InSe in I4/mmm, +1% biaxial strain in the (001) plane by r²SCAN => density of states within about 0.2 eV of the Fermi level 0.040 states/eV per atom, energy relative to the unstrained cell 1.454 meV/atom, mean in-plane stress, positive in tension 1.048 GPa
Pd2NiGe4 in R-3m by r²SCAN => density 8.132 g/cm³, mean distance to the nearest neighbour 2.482 Å, lattice constant a 3.858 Å, lattice constant c 26.71 Å, mean distance from the Ge site to its first shell of neighbours 2.594 Å
NiCr5Te8 in P2/m by PET-OMat-S (machine-learned potential) => shear modulus (Hill average) 26.84 GPa, Young's modulus (Hill average) 67.76 GPa, Poisson's ratio (Hill average) 0.262, longitudinal speed of sound in a polycrystal 3.528 km/s, transverse speed of sound in a polycrystal 2.003 km/s, elastic Debye temperature 230.7 K
Bi2S3 in P31c by r²SCAN => mean electron effective mass 0.25 electron masses [experimental value: Bi2S3 (Pnma): electron mass = 0.76 m_e (polycrystal, 3.4e+19 carriers per cm³, 295 K)]
V4WRu in P4/mmm by MACE-MPA-0 (machine-learned potential) => formation energy -0.21 eV per atom
Ag2La2CaSrS6 in Pm by PBEsol => formation energy -1.65 eV per atom
RbKTe5 in Cm by HSE06 (remark: doubtful: it includes the strain energy of another functional's geometry) => formation energy -0.57 eV per atom
Na3InCl6 in R3 by DD-r2SCANH => calculated smallest direct gap 7.286 eV
C4H16B5NO11 in P1, -0.75% biaxial strain in the (001) plane by HSE12 => calculated smallest direct gap 7.728 eV
InBaO3 in Pm-3m by MACE-MPA-0 (machine-learned potential) => volume 15.7 Å³ per atom
NiCr3Si4 in R3 by PBEsol => density of states within about 0.2 eV of the Fermi level 0.764 states/eV per atom
Sb4TeSe3Cl4 in P3m1, fixed Sb4TeSe3Br4 cell by r2SCAN+D4 => mean electron effective mass 0.28 electron masses
Ti5C4O in R-3m by MACE-MPA-0 (machine-learned potential) => volume 10.2 Å³ per atom
VWSi3C5 in P3m1 by PET-OMat-S (machine-learned potential) => shear modulus (Hill average) 97.32 GPa, Young's modulus (Hill average) 252.1 GPa, elastic constant C11 362.2 GPa, elastic constant C12 132.5 GPa, elastic constant C13 104.6 GPa, elastic constant C33 443.2 GPa
BiAgCuF8 in Cm by SevenNet-l3i5 (machine-learned potential) => volume 15.4 Å³ per atom
Sr2FeMoO6 in P4/mmm by vdW-DF => density of states within about 0.2 eV of the Fermi level 0.272 states/eV per atom, spin polarisation near the Fermi level -50.07 %, largest spin moment on one atom 3.419 μB
MoTi3N4 in R-3m, +3% (0001) biaxial strain, out-of-plane dimension fixed by r²SCAN => density of states within about 0.2 eV of the Fermi level 0.504 states/eV per atom, energy relative to the unstrained cell 34.10 meV/atom, mean in-plane stress, positive in tension 18.16 GPa
Si3Ge5 in P-43m by GFN1-xTB (tight binding) => volume 23.4 Å³ per atom
AgCo4Ti5 in P4/mmm, +0.5% [110] uniaxial strain by PBEsol (remark: doubtful) => net magnetic moment 0.26 μB per atom
SrPdF6 in R-3m by GLLB-SC (remark: doubtful) => mean electron effective mass 2.77 electron masses
SnCs2Br4I2 in I4/mmm by PET-MAD-S 1.6+D3(BJ) (machine-learned potential) => formation energy -1.55 eV per atom
beta2-UNa2F6 by r²SCAN => net magnetic moment 0.22 μB per atom
CoPt3 in Pm-3m, +1% uniaxial strain along [001], other dimensions held by LDA+SOC => density of states within about 0.2 eV of the Fermi level 1.438 states/eV per atom, largest spin moment on one atom 1.743 μB, largest orbital moment on one atom, in size 0.057 μB [experimental value: unstrained CoPt3 (Pm-3m): ordered moment = 1.64 μB (for Co, polarized neutron diffraction)]
HCl in Pnma, P = 1.5 GPa by HSE06+D3 => volume 17.1 Å³ per atom [experimental value: HCl (Cmc21) at ambient pressure: volume = 19.77 Å³/atom (diffraction)]